Crystal  Space group  System  Theory  Bulk elastic modulus [GPa]  observed
ScInAlN3  P3m1, #156  -  PBE  195  -
zinc-blende ZnSe  F-43m  -  PBEsol  66  bulk modulus 59.5 GPa (cubic, single crystal, 298 K, from single-crystal elastic constants at constant E)
ScAgS2  P3m1  -  PBEsol  80  -
rock-salt ZnO  Fm-3m, #225  pressure: 3 GPa  PET-OMAD-S (machine-learned potential)  202  ZnO (Fm-3m): bulk modulus 194 GPa (powder, 300 K, high-pressure X-ray diffraction)
TiMo3Al2C2  P3m1, #156  -  r2SCAN  190  -
ScInN2  P4/mmm, #123  [001], [110] shear strain component = +5.4%  PBEsol  195  -
KO  P63/mmc, #194  -  PET-OMAD-S (machine-learned potential)  34  -
perovskite MgCNi3  -  -  PET-OMAD-S (machine-learned potential)  184  bulk modulus 156.9 GPa (powder, synchrotron XRD in a diamond anvil cell to 32 GPa)
Li2CN2  I4/mmm  -  PBEsol  52  -
GaAl3Sb2As2  P-4m2, #115  -  PET-OMat-S (machine-learned potential)  56  -
PtCuAl2  P4/mmm, #123  -  PET-OMat-S (machine-learned potential)  151  -
GeSiC2  P-4m2, #115  (100) biaxial strain, ε = -1%  PBEsol  218  -
Cd4TeSe3  Cm, #8  -  PBEsol  49  -
antifluorite Rb2S  Fm-3m  +1.6% biaxial strain in the (001) plane  PBEsol  17  -
B2 BePd  -  -  LDA  207  -
VTiSi4  F222, #22  -  PBEsol  169  -